First-principles data

Ir3Ni3Ge2Si2 in Cm / r2SCAN meta-GGA / volume: 14.0 Å³ per atom
TiMo2Si3Ge3 in C2 / PET-OMAD-S (machine-learned potential) / volume: 14.2 Å³ per atom
AuNbRh in I4mm / HSE12s / density of states within about 0.2 eV of the Fermi level: 0.480 states/eV per atom / mean Fermi velocity: 4.484 10⁵ m/s
CoPt₃ in I4/mmm / EAM (force field) / volume: 13.9 Å³ per atom [expt.: CoPt3 (Pm-3m): volume 14.06 Å³/atom (diffraction)]
Au₄MgTi in Cmmm / DFT (PBEsol) / lowest optical phonon at the zone centre (negative if imaginary): 28.32 cm⁻¹
Sc2Rh4ZnIn in R-3m / r2SCAN meta-GGA / elastic constant C33: 275.2 GPa / elastic constant C44: 68.48 GPa / Poisson's ratio (Hill average): 0.307 / longitudinal speed of sound in a polycrystal: 5.396 km/s / transverse speed of sound in a polycrystal: 2.848 km/s / elastic Debye temperature: 379.6 K
HfInNb₂ in P4/mmm / DFT (PBEsol) (remark: doubtful) / mean Fermi velocity: 2.802 10⁵ m/s
C₄SiTa₂Zr₄ in C2/m, at 4 GPa / SevenNet-l3i5 (machine-learned potential) / volume: 14.4 Å³ per atom
FeRh₄Sn₂Zn in P4/mmm / PBEsol+DMFT (remark: not the ground state) / largest lasting moment of a d shell in the paramagnet: 2.903 μB / largest instantaneous moment of a d shell: 3.027 μB
BiLuO₂ in R3̄m, -0.75% uniaxial strain along [0001] / rMS-RPBEl / computed band gap: 0.00 eV
P₂Pb₃Se₆ in P3̄, +2% uniaxial strain along [1-100], other dimensions held / r2SCAN meta-GGA / mean electron effective mass: 0.44 electron masses
CuScSe₂ in P3m1 / r2SCAN meta-GGA / formation energy: -1.29 eV per atom
AgGaTe₄Zn₂ in I4̄2m / SevenNet-0 (machine-learned potential) / formation energy: -0.40 eV per atom
RhGa in P213 / r2SCAN meta-GGA / lattice constant a: 4.825 Å / density: 10.21 g/cm³ / mean distance to the nearest neighbour: 2.519 Å / shortest distance from Ga to its first shell of neighbours: 2.519 Å / longest distance from Ga to its first shell of neighbours: 2.988 Å
Ge₂Os₂Sc in I4/mmm / DFT (PBEsol) / elastic constant C33: 254.0 GPa / elastic constant C44: 43.89 GPa / Poisson's ratio (Hill average): 0.371 / longitudinal speed of sound in a polycrystal: 4.581 km/s / transverse speed of sound in a polycrystal: 2.072 km/s / elastic Debye temperature: 271.8 K
Bi2WO6 in Aea2 / HSE06 hybrid DFT / computed smallest direct gap: 3.545 eV